Simulation summary

Crystal	Symmetry	System	Functional	Remark	Computed smallest direct gap [eV]	observed
barium zirconium tin oxide (Ba2ZrSnO6)	Fm-3m, #225	+1% isotropic strain within the (001) plane	RPBE	-	3.514	unstrained BaZr0.5Sn0.5O3 (alloy, Pm-3m): band gap = 4.2 eV (UV-vis diffuse reflectance at room temperature)
paraelectric lithium metaniobate	R-3c, #167	-	LDA	-	2.625	LiNbO3 (R3c): smallest direct gap = 3.8 eV (single crystal, optical absorption)
α-beryllium dichloride	-	+3% [001] uniaxial strain	PBE0@PBE	-	8.786	-
zinc-blende gallium(III) antimonide	-	-	PBE	doubtful: the gap is so narrow that the bands may be crossed or inverted	0.049	band gap = 0.81 eV (zincblende, 4 K)
indium gallium arsenide (InGa4As5)	I-4m2, #119	-1% isotropic strain within the (110) plane	PBEsol	-	0.175	Ga0.8In0.2As (alloy, F-43m): band gap = 1.13 eV (film, 300 K, direct, epitaxial single crystal on (100) GaAs, n = 1e17 to 1e18 cm-3, electroreflectance)
Sn2HfZrO6	P4/mmm	-	PBEsol	-	1.683	-
GaB5As6	Pmm2, #25	-2% [001] uniaxial strain	PBEsol	doubtful: the gap is so narrow that the bands may be crossed or inverted	0.129	-
KClF2	R-3m, #166	-	PBEsol	-	3.498	-
lead titanium sulfide (PbTiS3)	Amm2, #38	-	LDA	doubtful: the gap is so narrow that the bands may be crossed or inverted	0.832	-
MgCd5Se3Te3	P3m1	-0.5% uniaxial strain along [0001]	HSE06@PBE	-	1.066	-
Sn2Hf4SiGeO16	P-4m2, #115	-	r2SCAN	-	3.972	-
ScLuO3	P3m1	-	GW (G0W0@PBE)	doubtful	4.553	-